Calculated properties

[r2SCAN meta-GGA] ZnHF (F4̄3m, No. 216): theoretical smallest direct gap = 2.662 eV
[GW (G0W0 from PBE)] 4H-SiC (P63mc), +2.4% uniaxial strain along [1-100], other dimensions held: theoretical smallest direct gap = 4.194 eV [observed: unstrained SiC (3C, F-43m): smallest direct gap = 6.0 eV (298 K)]
[GW (G0W0 from PBE)] SnPtS₄ (P2/m, No. 10): theoretical smallest direct gap = 1.848 eV
[DFT (PBEsol)] wurtzite beryllium telluride: theoretical smallest direct gap = 2.739 eV [observed: BeTe (zinc blende, F-43m): smallest direct gap = 4.1 eV (300 K, optical reflection)]
[HSE06 hybrid DFT] cubic STO, fixed CaTiO₃ cell: theoretical smallest direct gap = 3.767 eV [observed: unstrained SrTiO3 (cubic perovskite, Pm-3m): smallest direct gap = 3.75 eV (Γ-Γ)]
[revPBE+D3(BJ)] MgSb₂O₆ (magnesium antimonate) (P4₂/mnm, No. 136), (001) plane strained biaxially by -1.5%: theoretical smallest direct gap = 1.300 eV [observed: unstrained MgSb2O6 (P42/mnm): optical gap = 4.05 eV (the middle of three measurements from 3.86 to 4.3 eV, at an unstated temperature)]
[LAK] KMnBi (P4/nmm, No. 129): theoretical smallest direct gap = 0.677 eV
[r2SCAN meta-GGA] SnSiO₄ (C2, No. 5), fixed GeSiO₄ cell: theoretical smallest direct gap = 3.216 eV
[WC] GaAlPAs (Pmm2, No. 25): theoretical smallest direct gap = 1.314 eV
[HSE06@PBE] α-silicon nitride, (0001) plane strained biaxially by +2%: theoretical smallest direct gap = 5.749 eV [observed: unstrained Si3N4 (P31c): optical gap = 5.6 eV (powder, diffuse reflectance edge)]
[HSE06@PBE] rock-salt BaSe (Fm-3m): theoretical smallest direct gap = 3.038 eV [observed: smallest direct gap = 3.66 eV (NaCl structure, 2 K, at X)]
[HSE06 hybrid DFT] NaSi₂N₃ (Cmc2₁, No. 36), -2.4% [010] uniaxial strain: theoretical smallest direct gap = 5.898 eV
[HSE06@PBE] wurtzite aluminum nitride (P6₃mc, No. 186), (0001) plane strained biaxially by +1.5%: theoretical smallest direct gap = 5.068 eV [observed: unstrained AlN (2H, P63mc): band gap = 6.2 eV (300 K)]
[HSE06@PBE] Al₂GaP₂As (P3m1, No. 156): theoretical smallest direct gap = 2.341 eV
[GW (G0W0 from PBE)] Sb₂STe₂ (R3m, No. 160), at 3 gigapascals (remark: doubtful: the step to a band edge, which was taken from another method's bands, may not hold here): theoretical smallest direct gap = 0.278 eV
[r2SCAN meta-GGA] Ba₄Hf₂ZrTiO₁₂ (I4mm, No. 107): theoretical smallest direct gap = 3.178 eV